{"compound": "LuSc2AlN4", "space_group": "R3m", "method": "PET-OMAD-S (machine-learned potential)", "second-order elastic constant C44 [GPa]": 126.3, "ν_VRH": 0.207, "longitudinal sound velocity vl (polycrystalline) [km/s]": 7.542, "shear sound speed (polycrystalline) [km/s]": 4.583, "θD from the mean sound velocity [K]": 681.6}
{"compound": "zinc-blende manganese(II) oxide", "experiment": "MnO (Fm-3m): volume = 10.98 Å³/atom (diffraction)", "method": "PET-OMat-S (machine-learned potential)", "atomic volume [Å^3/atom]": 14.3}
{"compound": "BaCa2I5Br", "space_group": "Cm", "method": "DFT (r2SCAN)", "calculated density [g/cc]": 3.864, "mean nearest-neighbour distance [Å]": 3.071, "a [Å]": 7.945, "lattice constant b [Å]": 13.61, "unit-cell edge length c [Å]": 7.412, "cell angle beta (conventional cell) [degrees]": 92.28}
{"compound": "GaAl3N4", "space_group": "R-3m", "method": "DFT (r2SCAN)", "a [Å]": 2.887, "unit-cell edge length c [Å]": 28.31, "calculated density [g/cc]": 5.039, "mean nearest-neighbour distance [Å]": 2.033}
{"compound": "Lu2BiSbO6", "space_group": "R3", "system": "-1% biaxial strain in the (0001) plane", "method": "DFT (PBEsol)", "remark": "without LO-TO splitting", "highest Γ-point phonon frequency [cm^-1]": 642}
{"compound": "SnSiSSe3", "space_group": "P3m1", "method": "r²SCAN+D3(BJ)", "hole effective mass (harmonic mean over directions) [m_e]": 0.525}
{"compound": "tetragonal Sr2Cu2ZnO2S2", "space_group": "I4/mmm, #139", "method": "AM05", "atomic volume [Å^3/atom]": 15.4}
{"compound": "orthorhombic FePt2Ni", "space_group": "Cmmm, #65", "method": "DFT (r2SCAN)", "atomic volume [Å^3/atom]": 13.5}
{"compound": "r-BN", "space_group": "R3m", "system": "-1% biaxial strain in the (0001) plane", "experiment": "unstrained BN (3-layer polytype, R3m): optical gap = 5.95 eV (8 K, micro-photoluminescence)", "method": "DD-RSH-CAM", "calculated E_gap [eV]": 6.52}
{"compound": "cubic AuAl", "space_group": "Pm-3m, #221", "system": "keeping the PdAl lattice", "method": "EAM (force field)", "remark": "without LO-TO splitting", "highest Γ-point phonon frequency [cm^-1]": 213}
{"compound": "rock-salt CsF", "space_group": "Fm-3m", "experiment": "volume = 27.11 Å³/atom (diffraction)", "method": "rSCAN", "atomic volume [Å^3/atom]": 27.1}
{"compound": "trigonal BaPdAsO6", "space_group": "P312, #149", "method": "DFT (PBEsol)", "second-order elastic constant C33 [GPa]": 130.7, "second-order elastic constant C44 [GPa]": 35.41, "ν_VRH": 0.326, "longitudinal sound velocity vl (polycrystalline) [km/s]": 5.435, "shear sound speed (polycrystalline) [km/s]": 2.759, "θD from the mean sound velocity [K]": 380.1}
{"compound": "cubic Ca3Mg", "space_group": "Pm-3m, #221", "method": "DFT (r2SCAN)", "calculated E_gap [eV]": 0.00}
{"compound": "tetragonal ordered TiGe0.5Si1.5", "space_group": "P4/nmm, #129", "method": "PBEsol+DMFT", "maximum long-time d-shell magnetic moment in the paramagnetic phase [μB]": 0.185, "largest unscreened (instantaneous) d-shell local moment [μB]": 1.645, "quasiparticle mass renormalisation": 1.125}
{"compound": "tetragonal MoZn3", "space_group": "P4/mmm, #123", "method": "SevenNet-0 (machine-learned potential)", "remark": "without LO-TO splitting", "highest Γ-point phonon frequency [cm^-1]": 216}
{"compound": "tetragonal AgCu2AsO4", "space_group": "I-42m, #121", "method": "hybrid DFT (HSE06)", "remark": "doubtful: it relaxed to a cell whose proportions differ from the given one's by over 8%", "atomic volume [Å^3/atom]": 13.0}
{"compound": "ilmenite magnesium titanate", "system": "biaxially strained by +1% in the (11-20) plane", "experiment": "unstrained MgTiO3 (R-3): static permittivity = 17", "method": "DFT (r2SCAN)", "total (electronic + ionic) dielectric constant": 18.5}
{"compound": "rhombohedral Ba2AuAs", "space_group": "R3m, #160", "method": "DFT (r2SCAN)", "me* [m_e]": 0.42}
{"compound": "Y3BiO", "space_group": "Pm-3m", "method": "HSE12s", "calculated E_gap [eV]": 0.00}
{"compound": "tetragonal K2MgGeS4", "space_group": "I-42m, #121", "method": "MACE-MPA-0 (machine-learned potential)", "compression modulus [GPa]": 27}
{"compound": "tetragonal RuIrGe2", "space_group": "P4/mmm, #123", "method": "MACE-MPA-0 (machine-learned potential)", "remark": "without LO-TO splitting", "highest Γ-point phonon frequency [cm^-1]": 222}
{"compound": "rhombohedral SrMg2Sb2O8", "space_group": "R-3, #148", "method": "r²SCAN+D3(BJ)", "atomic volume [Å^3/atom]": 13.0}
{"compound": "tetragonal Sr4AuGa", "space_group": "P4/mmm, #123", "method": "DFT (r2SCAN)", "a [Å]": 3.891, "unit-cell edge length c [Å]": 14.62, "calculated density [g/cc]": 4.631, "mean nearest-neighbour distance [Å]": 3.315}
{"compound": "orthorhombic AgSbSe", "space_group": "Pnma, #62", "method": "DFT (PBEsol)", "remark": "without LO-TO splitting", "highest Γ-point phonon frequency [cm^-1]": 223}
{"compound": "MgCd3O4", "space_group": "Pmmm", "method": "MACE-MPA-0 (machine-learned potential)", "atomic volume [Å^3/atom]": 12.7}
{"compound": "tetragonal KAgO", "space_group": "P4/nmm, #129", "experiment": "KAgO (I-4m2): volume = 22.34 Å³/atom (diffraction)", "method": "WC", "atomic volume [Å^3/atom]": 17.0}
{"compound": "ZnAlAsS", "space_group": "R3m", "system": "+2% biaxial strain in the (10-10) plane", "method": "PET-MAD-S 1.6 (machine-learned potential)", "total energy per atom referenced to zero strain [meV/atom]": 6.987, "average in-plane stress (tensile positive) [GPa]": 2.584}
{"compound": "monoclinic Pd3PtPb4", "space_group": "Pm, #6", "method": "PET-MAD-S 1.6 (machine-learned potential)", "compression modulus [GPa]": 82}
{"compound": "orthorhombic CsKPt3Se4", "space_group": "Fmm2, #42", "method": "DFT (PBEsol)", "atomic volume [Å^3/atom]": 27.6}
{"compound": "monoclinic HfPt2Se5Te", "space_group": "Cm, #8", "method": "DFT-LDA", "remark": "doubtful: it includes the strain energy of another functional's geometry", "E_f [eV per atom]": -0.58}
{"compound": "NiNb", "space_group": "P21/m", "method": "vdW-DF-cx", "atomic volume [Å^3/atom]": 13.9}
{"compound": "orthorhombic Pb2HgSnS4", "space_group": "Pmm2, #25", "method": "MS0", "remark": "doubtful: it includes the strain energy of another functional's geometry", "E_f [eV per atom]": -0.30}